Ru3Co2Cu [Pm], uniaxial [010] strain of -2%
functional: DFT (PBE)
lattice parameter along the a axis: 4.514 Å
length of lattice vector b: 2.581 Å
unit-cell parameter c: 6.454 Å
mass density: 10.71 g/cm³
average nearest-neighbor distance: 2.528 Å
smallest first-neighbour distance of cobalt: 2.492 Å

Sr2ScS3F [I4mm]
functional: mBJ
calculated lowest direct bandgap: 2.740 eV

NiMo [P4/mmm]
functional: SCAN
D(E) averaged from about 0.2 eV below to about 0.2 eV above E_F: 0.959 states/eV per atom
average Fermi velocity: 4.017 10⁵ m/s

In4NP2Sb [P-4m2]
functional: PET-OMat-S (machine-learned potential)
C44: 32.11 GPa
isotropic Poisson ratio (VRH): 0.319
H_V (empirical estimate): 3.691 GPa
speed of sound (longitudinal, polycrystalline): 4.149 km/s
polycrystalline transverse sound velocity: 2.139 km/s
Debye temperature from elastic wave velocities: 242.2 K

Li2AsPS6 [Cm]
functional: GLLB-SC
average electron effective mass: 2.67 m_e

PtNi3GeSi3 [Pm], uniaxial [100] strain of -1.5%
functional: DFT (PBEsol)
D(E) averaged from about 0.2 eV below to about 0.2 eV above E_F: 0.302 states/eV per atom
applied uniaxial stress (σ > 0 for tension): -2.929 GPa

In5Al3N8 [P3m1]
functional: DFT (PBEsol)
average electron effective mass: 0.09 m_e

WVSe2Te2 [P-6m2]
functional: DFT-LDA
total magnetic moment per atom: 0.11 μ_B/atom

NbSb2 [C2/m], -3.6% (010) biaxial strain, out-of-plane dimension fixed
functional: DFT (PBE)
D(E) averaged from about 0.2 eV below to about 0.2 eV above E_F: 0.162 states/eV per atom
E_strain: 53.37 meV/atom
mean in-plane stress (negative in compression): -11.14 GPa

InAlN2 [P3m1], +1% biaxial strain in the (0001) plane, other dimensions held
functional: DFT (PBEsol)
remark: doubtful
static dielectric constant κ: 11.2

cubic perovskite RbPbBr3, at 4 gigapascals
functional: DFT (PBE)
lattice parameter along the a axis: 5.692 Å
mass density: 4.794 g/cm³
average nearest-neighbor distance: 3.082 Å
smallest first-neighbour distance of rubidium: 4.025 Å
longest Rb bond length in the first coordination shell: 4.025 Å
volume change: -13.95 %

SnBi2P2I2 [R3m], at 1.5 gigapascals
functional: PBE+D3(BJ)
D(E) averaged from about 0.2 eV below to about 0.2 eV above E_F: 0.546 states/eV per atom

K2Hg3Si2S8 [C2]
functional: PET-OMat-S (machine-learned potential)
lowest zone-centre optic mode frequency (negative when imaginary): 25.65 1/cm

TiWNi2 [P4/mmm]
functional: MACE-MPA-0 (machine-learned potential)
mean atomic volume: 13.3 Å³ per atom

HfZrS4 [P-3m1]
functional: PBE+D3(BJ)
C33: 45.51 GPa
C44: 12.70 GPa
isotropic Poisson ratio (VRH): 0.212

1T-TiSe2 [P-3m1]
functional: optB88-vdW
D(E) averaged from about 0.2 eV below to about 0.2 eV above E_F: 0.258 states/eV per atom
average Fermi velocity: 3.267 10⁵ m/s
G_VRH: 24.67 GPa
polycrystalline Young's modulus (Hill): 60.64 GPa
C11: 114.4 GPa
C12: 25.96 GPa
expt.: C11 120 GPa (trigonal, single crystal, inelastic neutron scattering), C12 42 GPa

BaSrPb2O6 [P4/mmm]
functional: HSE03
calculated bandgap: 0.00 eV

MnFe3N [Pm-3m]
functional: revPBE
D(E) averaged from about 0.2 eV below to about 0.2 eV above E_F: 1.128 states/eV per atom
DOS spin polarization near E_F: -9.44 %
maximum site-projected spin moment: 3.401 μ_B

WTe3O12 [Pmm2]
functional: r²SCAN+rVV10
remark: doubtful: it includes the strain energy of another functional's geometry
formation energy from the elements: -1.08 eV per atom

Au4Pb2P3Sb [Cm], uniaxial [100] strain of -2%
functional: PET-MAD-S 1.6 (machine-learned potential)
E_strain: 3.206 meV/atom
applied uniaxial stress (σ > 0 for tension): -2.221 GPa

In2AlAsSb2 [I-4m2]
functional: PET-OMAD-S (machine-learned potential)
formation energy from the elements: -0.12 eV per atom

TiNbMo2O10 [P4mm]
functional: PET-OMat-S (machine-learned potential)
remark: without LO-TO splitting
highest-frequency Γ mode without LO–TO splitting: 826 1/cm

Sn2Ge5Si [P3m1], shear strain of +2.25% between the [11-20] and [1-100] directions
functional: hybrid DFT (HSE06)
remark: doubtful: the step to a band edge, which was taken from another method's bands, may not hold here
calculated bandgap: 0.00 eV

rock salt VC
functional: DFT-LDA
mean atomic volume: 8.6 Å³ per atom
expt.: volume 9.14 Å³/atom (diffraction)

InBN2 [P3m1]
functional: revTPSS
mean atomic volume: 10.5 Å³ per atom

tausonite (SrTiO3), -3% [001] uniaxial strain, lateral dimensions fixed
functional: DFT-LDA
calculated lowest direct bandgap: 2.127 eV
expt.: unstrained SrTiO3 (Pm-3m): smallest direct gap 3.85 eV (spectroscopic ellipsometry at room temperature)

GeSe, two-dimensional crystal, isotropic in-plane strain of +0.5%
functional: DFT-LDA
lowest zone-centre optic mode frequency (negative when imaginary): 71.48 1/cm

HfNF [F-43m], uniaxial [111] strain of -2.4%
functional: PET-MAD-S 1.6+D3(BJ) (machine-learned potential)
E_strain: 3.064 meV/atom
applied uniaxial stress (σ > 0 for tension): -3.876 GPa

Co2CuAl2 [R-3m], -1.2% (0001) biaxial strain
functional: PET-OMat-S (machine-learned potential)
E_strain: 3.016 meV/atom
mean in-plane stress (negative in compression): -3.250 GPa

B6N5Sb [P-6m2]
functional: rev-vdW-DF2
calculated bandgap: 0.00 eV

Ge8S2Se5Te [Pm]
functional: DFT (r2SCAN)
calculated lowest direct bandgap: 0.860 eV

4H-SiC, initially P63mc
functional: DFT (PBE)
K_0: 214 GPa
expt.: bulk modulus 220 GPa (4H, 300 K, adiabatic, from measured elastic constants)